DFT results

formula & space group & case & method & remark & magnetization M [μB per atom] & measured \\
\hline
MnFe$_{3}$ & Fm-3m, #225 & - & DFT-LDA & - & 1.7 & - \\
Mo2FePt9 & P4/mmm & on the lattice of Cr2FePt9 & HSE & - & 0.7 & - \\
Mn$_{5}$Fe$_{2}$Ni$_{3}$ & P4/mmm, #123 & - & WC & - & 1.9 & - \\
BaEuCu$_{2}$Se$_{2}$F$_{2}$ & P4mm, #99 & (001) plane strained biaxially by -2% & HSE & - & 0.9 & - \\
Pu$_{3}$Al & P4mm, #99 & +3.6% biaxial strain in (001), no Poisson relaxation & GGA-PBEsol & - & 0.0 & - \\
Zr$_{2}$IrCo & R-3m, #166 & +1.5% [110]/[001] shear strain & r²SCAN & - & 0.0 & - \\
Sr3MgFe2O9 & P-3m1 & -1.5% biaxial strain in the (0001) plane & LAK & - & 0.0 & - \\
SmAgAuGa2 & P4/nmm & - & rVV10+U & - & 1.2 & - \\
CuSnGeO$_{5}$ & C2/c, #15 & keeping the CdSnGeO$_{5}$ lattice & HSE & - & 0.1 & - \\
Co$_{3}$Ni$_{3}$Pt$_{2}$ & R3m, #160 & - & GGA-PBEsol & - & 1.0 & - \\
SrEuAg2Cu2Ge4 & C222, no. 21 & - & GGA-PBEsol & - & 0.7 & - \\
CuCrO$_{4}$ (copper chromate) & Cmcm, #63 & under uniaxial strain of -0.8% in the [100] direction & HSE & - & 0.2 & - \\
SrMoFeP2 & I-4m2 & spins 120° spiral & DFT-LDA & - & 0.0 & - \\
NaMnAsO$_{4}$ & I-4, #82 & parallel spins & PBEsol+U & - & 0.7 & - \\
MnCo$_{3}$Te$_{2}$Se$_{2}$ & Cmm2, #35 & - & vdW-DF-cx & - & 0.2 & - \\
GdF3 & P63/m & - & r²SCAN & - & 1.8 & GdF3 (Pnma): saturation moment per atom = 1.75 μB (powder, 2 K, VSM magnetometry) \\
Co$_{3}$IrN & Pm-3m, #221 & - & GGA-PBEsol & doubtful & 0.9 & - \\
Zr$_{5}$CrN$_{6}$ & C2/m, #12 & - & r²SCAN & not the ground state & 0.2 & - \\
Sc$_{2}$NiGaO$_{6}$ & R3, #146 & - & GGA-PBEsol & - & 0.1 & - \\
Y2ScNi9 & R-3m & - & GGA-PBEsol & - & 0.0 & - \\
Co2Pd2Cu3 & Imm2 & on the lattice of Co2Pd2Ni3 & HSE & - & 0.7 & - \\
FeAu$_{4}$PdSb & P4/mmm, #123 & - & optPBE-vdW & not the ground state & 0.0 & - \\
Sr$_{2}$ScFe$_{3}$O$_{9}$ & P-3m1, #164 & - & r²SCAN & - & 0.8 & - \\
KRuF2Cl2 & P4/mmm & - & r²SCAN & - & 0.2 & - \\
Ni$_{5}$B$_{2}$ & Cmmm, #65 & opposite spins on successive (100) layers & r²SCAN & - & 0.0 & - \\
CoGeF$_{4}$ & C2/c, #15 & pressurized to 3 GPa & r2SCAN+rVV10 & - & 0.5 & - \\
Heusler GdAg$_{2}$In & - & - & GGA-PBEsol & - & 1.8 & - \\
NpCl$_{3}$ (neptunium(III) chloride) & P6$_{3}$/m, #176 & - & r2SCAN+SOC & - & 1.0 & - \\
Cs2MoBr5I & I4mm & on the lattice of Rb2MoBr5I & mBEEF & - & 0.2 & - \\
Pu4SeS3 & Pm-3m & - & PBEsol+SOC & - & 2.5 & - \\
TmTlTe$_{2}$ & R-3m, #166 & - & DFT-LDA & not the ground state & 0.4 & - \\
V$_{2}$TeSe$_{6}$ & P-31m, #162 & keeping the Sn$_{2}$TeSe$_{6}$ lattice & PBEsol+SOC & - & 0.2 & - \\